Simulation summary

Calculations on Pb2HfRuO6 (space group C2/m, no. 12) with DFT-LDA yield a D(E) averaged from about 0.2 eV below to about 0.2 eV above EF of 0.352 states/eV per atom, a spin polarisation in the vicinity of the Fermi level of -72.88 % and a largest on-site spin moment of 1.324 μ_B.
Calculations on ordered Si0.5Ge0.5 (space group Cm, no. 8) (-1.2% uniaxial strain along [010]) with GGA-PBEsol (remark: doubtful: the gap is so narrow that the bands may be inverted) yield a mh* (harmonic average over directions) of 0.146 m_0.
With SevenNet-0 (machine-learned potential), we obtain for YbPbTe2 (space group R-3m, no. 166) a mean atomic volume of 33.8 A^3/atom.
With r²SCAN, we obtain for HfSiO4 (space group Cmmm, no. 65) a mean atomic volume of 10.1 A^3/atom. Experimentally, HfSiO4 (I41/amd) has a volume of 10.73 Å³/atom (diffraction).
Calculations on ordered BaZr0.5Ti0.5O3 (space group Pmm2, no. 25) (+1% biaxial strain in the (010) plane) with vdW-DF-cx (remark: doubtful) yield a mh* (harmonic average over directions) of 1.299 m_0.
With DFT-LDA, we obtain for 1T-IrTe2 (+2% biaxial strain in the (0001) plane) a D(E) averaged from about 0.2 eV below to about 0.2 eV above EF of 0.615 states/eV per atom and an average Fermi velocity of 5.602 10⁵ m/s.
With GGA-PBEsol, we obtain for Pb3SiS8 (space group R-3m, no. 166) (+1.6% biaxial strain in the (0001) plane) a D(E) averaged from about 0.4 eV below to about 0.4 eV above EF of 0.307 states/eV per atom.
Calculations on Cd2AsBr (space group R3m, no. 160) with r²SCAN yield a calculated Eg of 0.00 eV.
With revPBE, we obtain for PdMn (space group Pm-3m) (on the lattice of NiMn) a D(E) averaged from about 0.2 eV below to about 0.2 eV above EF of 0.633 states/eV per atom, an average Fermi velocity of 5.341 10⁵ m/s, a spin polarisation in the vicinity of the Fermi level of -45.63 % and a largest on-site spin moment of 3.761 μ_B. Experimentally, unstrained PdMn (P4/mmm) has an ordered moment of 4.4 μB (for Mn, neutron diffraction).
Calculations on antifluorite K2Se (space group Fm-3m, no. 225) with HSE06@PBE yield a calculated Eg (direct) of 3.075 eV.
Calculations on InTe (space group R3m) with GGA-PBEsol yield a calculated Eg of 0.16 eV. Experimentally, InTe (tetragonal TlSe-type, I4/mcm) has a band gap of 0.4 eV (77 K, scanning tunnelling spectroscopy).
With GGA-PBE, we obtain for FeCoB (space group Pbcm, no. 57) a net spin moment of 1.00 Bohr magnetons per atom.
With GGA-PBEsol, we obtain for ordered InGa0.5Al0.5S3 (space group P-6m2, no. 187) a mean atomic volume of 20.7 A^3/atom.
Calculations on blue gold (AuIn2) with PET-OMat-S (machine-learned potential) yield a bulk modulus B0 of 49 GPa.
Calculations on ordered WS0.5Se0.5Te (space group P3m1, no. 156) (+3% biaxial strain in the (0001) plane, other dimensions held) with r2SCAN+D3(BJ) yield an E(ε) − E(0) of 24.66 meV per atom and a ⟨σ∥⟩ (tension positive) of 5.671 GPa.
Calculations on CoPtGeSi (space group P21) with r²SCAN yield a D(E) averaged from about 0.2 eV below to about 0.2 eV above EF of 0.417 states/eV per atom.